DFT results

triclinic ordered Sn0.25Ge0.25Si0.5O2 in P1 by PET-OMat-S (machine-learned potential) -> cell volume per atom 17.6 A^3/atom
orthorhombic ordered Ta0.5Nb0.5P in Pmmn by SevenNet-l3i5 (machine-learned potential) -> cell volume per atom 16.2 A^3/atom
LiNbO3-type FeInO3 in R3c, (11-20) in-plane biaxial strain of +1% by r2SCAN meta-GGA (remark: not the ground state) -> cell volume per atom 11.6 A^3/atom; vs experiment: unstrained FeInO3 (P63/mmc): volume = 11.67 Å³/atom (296 K, diffraction)
HfZr3Ti2N6 in Cm by RPBE -> electronic density of states near the Fermi level (within about 0.4 eV) 0.375 states/eV per atom